Calculated properties

Experimentally, PbTe (Fm-3m) has a volume of 33.60 Å³/atom (diffraction). When rock-salt PbTe is calculated with DFT (LDA), the volume per atom is 32.4 Å³/atom. When CuAl4 (I4/mmm) is calculated with DFT-r2SCAN, the volume per atom is 14.8 Å³/atom. We ran DFT-PBEsol on CuAu-type In₀.₅Ga₀.₅P and found that its volume per atom is 22.6 Å³/atom. In the lab, TiPbO3 (P4mm) shows a volume of 12.66 Å³/atom (90 K, diffraction). When tetragonal TiPbO₃ (P4mm, No. 99) is calculated with SevenNet-l3i5+D3(BJ) (machine-learned potential), the volume per atom is 12.9 Å³/atom. As measured, CdAl2S4 (I-4) has a volume of 22.82 Å³/atom (diffraction). We ran DFT (LDA) on defect chalcopyrite CdAl2S4 (I-4) and found that its volume per atom is 21.3 Å³/atom. We ran PET-OMAD-S (machine-learned potential) on rhombohedral SnPbSe₂ (R3̄m, No. 166) and found that its volume per atom is 27.4 Å³/atom. When trigonal ordered In₀.₅Al₀.₅P (P3m1, No. 156) (under biaxial strain of -0.8% in the (0001) plane) is calculated with MACE-MPA-0 (machine-learned potential), the volume per atom is 23.3 Å³/atom. In experiments on ScN (Fm-3m), the volume is 11.39 Å³/atom (diffraction). When rock-salt ScN (Fm3̄m, No. 225) is calculated with DFT (LDA), the volume per atom is 10.9 Å³/atom. We ran DFT-PBEsol on rhombohedral ordered Cd₀.₅Mg₀.₅S (R3m, No. 160) and found that its volume per atom is 23.5 Å³/atom. When tetragonal TaZrB₂ (P4/mmm, No. 123) is calculated with PW91, the volume per atom is 13.2 Å³/atom. We ran DFT-PBE on TiW3 (Cmmm) and found that its volume per atom is 16.1 Å³/atom. When hexagonal Al₃Au (P6₃/mmc, No. 194) is calculated with PET-OMat-S (machine-learned potential), the volume per atom is 18.2 Å³/atom. When D022 VAl3 (I4/mmm) (+3% biaxial strain in the (001) plane) is calculated with DFT-PBEsol, the volume per atom is 15.1 Å³/atom. Measurements on unstrained Re (P63/mmc) find a volume of 14.71 Å³/atom (diffraction). When hcp Re (P6₃/mmc, No. 194) (under biaxial strain of -1.2% in the (0001) plane) is calculated with PET-OMAD-S (machine-learned potential), the volume per atom is 14.4 Å³/atom. Experimentally, CaF2 (Fm-3m) has a volume of 13.59 Å³/atom (diffraction). When cubic CaF₂ (Fm3̄m, No. 225) is calculated with RPBE, the volume per atom is 14.8 Å³/atom. As measured, C (Fd-3m) at ambient pressure has a volume of 5.67 Å³/atom (293 K, diffraction). When cubic C (Fd3̄m, No. 227) (at 3 GPa) is calculated with PBE+D3(BJ), the volume per atom is 5.6 Å³/atom. In experiments on Rb2PtCl6 (Fm-3m), the volume is 26.81 Å³/atom (diffraction). We ran DFT-PBEsol on vacancy-ordered double perovskite Rb2PtCl6 (Fm-3m) and found that its volume per atom is 26.8 Å³/atom. When tetragonal ordered AlSb₀.₅P₀.₅ (P4̄m2, No. 115) is calculated with PBE+D3(BJ), the volume per atom is 24.4 Å³/atom. We ran DFT-PBEsol on In2AlN2As (I-4m2) and found that its volume per atom is 16.8 Å³/atom. We ran optB86b-vdW on monoclinic Mo₂WTa (P2/m, No. 10) and found that its volume per atom is 16.2 Å³/atom. When wurtzite MgSe (P63mc) (at 1.5 GPa) is calculated with PET-OMat-S (machine-learned potential), the volume per atom is 26.1 Å³/atom. When tetragonal ordered Sc₀.₅Al₀.₅N (P4̄m2, No. 115) is calculated with PET-OMAD-S (machine-learned potential), the volume per atom is 12.3 Å³/atom. As measured, unstrained BaO2 (I4/mmm) has a volume of 16.52 Å³/atom (diffraction). We ran SevenNet-0 (machine-learned potential) on tetragonal BaO₂ (I4/mmm, No. 139) (under biaxial strain of -2.4% in the (001) plane) and found that its volume per atom is 16.8 Å³/atom. Experiment gives LiC (Immm) at ambient pressure a volume of 11.99 Å³/atom (diffraction). When orthorhombic LiC (Immm, No. 71) (at 4 GPa) is calculated with PBE+D3, the volume per atom is 10.6 Å³/atom. When tetragonal Nb₂TaHfN₄ (P4mm, No. 99) is calculated with PET-OMat-S (machine-learned potential), the volume per atom is 11.1 Å³/atom. Measurements on KF (Fm-3m) find a volume of 19.11 Å³/atom (diffraction). When rock-salt KF is calculated with DFT-PBEsol, the volume per atom is 18.6 Å³/atom. Experiment gives Ca (Fm-3m) a volume of 43.63 Å³/atom (299 K, diffraction). When α-Ca is calculated with MACE-MPA-0 (machine-learned potential), the volume per atom is 42.6 Å³/atom. When unstrained TaN (P-6m2) is measured, the volume is 10.78 Å³/atom (diffraction). When θ-TaN (P6̄m2, No. 187) (+2.25% strain applied along the [11̄00] axis) is calculated with DFT-r2SCAN, the volume per atom is 10.9 Å³/atom. Experimentally, unstrained CdO (Fm-3m) has a volume of 12.94 Å³/atom (diffraction). We ran DFT-r2SCAN on monteponite (CdO) (+2.4% strain applied along the [111] axis) and found that its volume per atom is 13.1 Å³/atom. When Cu5Sr (P6/mmm) is measured, the volume is 16.21 Å³/atom (diffraction). When CaCu5-type Cu₅Sr is calculated with DFT-r2SCAN, the volume per atom is 15.8 Å³/atom. We ran MACE-MPA-0 (machine-learned potential) on Ru2CuAl (Pmm2) and found that its volume per atom is 13.6 Å³/atom. When rock-salt SrTe (Fm-3m) is calculated with DFT-PBEsol, the volume per atom is 36.0 Å³/atom.